First-principles data

Formula, Symmetry, Case, Method, Result, experiment
tetragonal BCsH4O4, "I-4, No. 82", -, DFT (PBE), crystal density 2.93 g/cm3; ΔE vs. competing phases 40 meV per atom; atomization energy per atom 4.35 eV per atom, -
tetragonal barium magnesium antimonide BaMg2Sb2, "I4/mmm, No. 139", compare: structure, DFT (PBE), equilibrium volume V_0 (GGA-PBE) 31.13 A^3/atom; energy of formation calculated with the PBE functional -0.756 eV per atom, BaMg2Sb2 (P-3m1): volume = 31.92 Å³/atom (diffraction)